First-principles data

Cu2HfSe4Tl2 [No. 12]; r²SCAN+rVV10; formation energy: -0.76 eV/atom
FeNNi [No. 123]; DFT (PBE); formation energy: 0.02 eV/atom
Rb2S7Sb4 [No. 14]; r²SCAN+rVV10; formation energy: -0.66 eV/atom
AuBi3Ca5 [No. 193]; DFT (r2SCAN); formation energy: -1.04 eV/atom
CeCoSi2 [Cmcm]; DFT (PBE); formation energy: -0.78 eV/atom
Cl6CuNi2 [No. 12]; r²SCAN+rVV10; formation energy: -1.00 eV/atom
B2CoMnO6 [No. 148]; r²SCAN+U; formation energy: -2.16 eV/atom
Cl6GdNa3 [No. 14]; r²SCAN+rVV10; formation energy: -2.34 eV/atom
ZrGeTe [P4/nmm]; DFT (PBE); formation energy: -0.80 eV/atom
BaZnSn2Se6 [P1]; r²SCAN+rVV10; formation energy: -0.89 eV/atom
Rb3LuI6 [C2]; r²SCAN+rVV10; formation energy: -1.61 eV/atom
zinc blende MgSe; HSE06+D3; formation energy: -1.40 eV/atom [measured: MgSe (Fm-3m): formation enthalpy -293 kJ/mol (powder, tabulated experimental enthalpy)]
Ag5O6Pb2 [No. 12]; DFT (r2SCAN); formation energy: -0.41 eV/atom
Al6S13Zn4 [No. 217]; r²SCANh; formation energy: -1.09 eV/atom
K2MnO7P2 [No. 1]; r²SCAN+U; formation energy: -2.51 eV/atom
TbHCl2 [P63/mmc]; rev-vdW-DF2; formation energy: -1.95 eV/atom
NaZnPO4 [Cmcm]; DFT (PBEsol); formation energy: -2.08 eV/atom
BaTiS3 [R-3m]; DFT (r2SCAN); formation energy: -1.94 eV/atom
AlHfLi3O5 [No. 8]; DFT (r2SCAN); formation energy: -2.92 eV/atom
Cs2KAgCl6 [Fm-3m]; r²SCAN+rVV10; formation energy: -1.59 eV/atom
CaN3O6Tl [No. 8]; hybrid DFT (HSE06); formation energy: -0.75 eV/atom
A15 V3Au [Pm-3n]; DFT (r2SCAN); formation energy: -0.12 eV/atom
FeLuMnO4 [No. 11]; DFT (r2SCAN); formation energy: -2.54 eV/atom
post-perovskite CaO3Ru; DFT (r2SCAN); formation energy: -2.07 eV/atom
Mg16O32Si5Ti3 [No. 6]; r²SCANh; formation energy: -3.10 eV/atom
BaMgSn5 [No. 9]; DFT (PBE); formation energy: -0.25 eV/atom
Co2Cs8I3S5 [No. 8]; r²SCAN+rVV10; formation energy: -1.24 eV/atom
inverse spinel FeGa2O4 [No. 74]; r²SCAN+U; formation energy: -1.98 eV/atom
BaBeGe [No. 194]; DFT (r2SCAN); formation energy: -0.36 eV/atom
spinel CdFe2O4; DFT (r2SCAN); formation energy: -1.52 eV/atom [measured: formation enthalpy -1069.8 kJ/mol]
EuIr2P2 [P3221]; DFT (r2SCAN); formation energy: -1.09 eV/atom
BBe2F2NaO3 [No. 5]; r²SCAN+rVV10; formation energy: -3.01 eV/atom